According to HSE06@PBE, cadmium zinc sulfide (Cd3ZnS4) in P-43m (sheared by +4.5% between the [001] and [110] axes) has a computed band gap of 2.2 eV. At the HSE06 hybrid DFT level, magnesium cadmium mercury oxide (Mg2CdHg3O6) in R3 shows a computed band gap of 0.7 eV. According to DFT-LDA, TiSi2C3 in I-4m2 ((001) in-plane biaxial strain of +2%) has a computed band gap of 0.8 eV. According to PBE0@PBE, MgH2 in Pnma has a computed band gap of 3.5 eV. According to r2SCAN+rVV10, CuAu-ordered Ga2PAs in P-4m2 has a computed band gap of 1.6 eV. As measured, Ga2PAs (alloy, F-43m) has a band gap of 2.0 eV (300 K). According to GW (G₀W₀@PBE), HfZrTiSiO8 in I-4m2 has a computed band gap of 5.9 eV. According to DFT (PBE), Li3Ag3I5Br in P3m1 has a computed band gap of 1.5 eV. According to HSE06 hybrid DFT, Ge5Si in P3m1 (-1% biaxial strain in the (0001) plane) has a computed band gap of 0.9 eV. According to HSE06 hybrid DFT, LaCuOSe (lanthanum copper oxyselenide) in P4/nmm has a computed band gap of 2.7 eV. In the lab, it shows a band gap of 2.8 eV (powder, diffuse reflectance absorption edge). At the DFT-LDA level, β-BiI in C2/m (+3% uniaxial strain along [100]) shows a computed band gap of 0.6 eV. Measurements on BiI (C2/m) find a band gap of 0.14 eV (ARPES on cleaved). According to AM05, defect chalcopyrite mercury gallium telluride in I-4 has a computed band gap of 0.8 eV. According to DFT-LDA, ZnCl2 in Ibam has a computed band gap of 3.8 eV. At the HSE06 hybrid DFT level, a 2D sheet of cadmium zinc chloride (CdZnCl4) (strained +1% along both in-plane axes) shows a computed band gap of 5.4 eV. At the HSE06 hybrid DFT level, SnO2 (tin dioxide) in I-42d shows a computed band gap of 4.0 eV. Measurements on SnO2 (rutile, P42/mnm) find a band gap of 3.5 eV. At the AM05 level, SnSi4Ge5 in I-4 shows a computed band gap of 0.7 eV. At the GW (G₀W₀@PBE) level, rock-salt lithium hydride shows a computed band gap of 4.9 eV.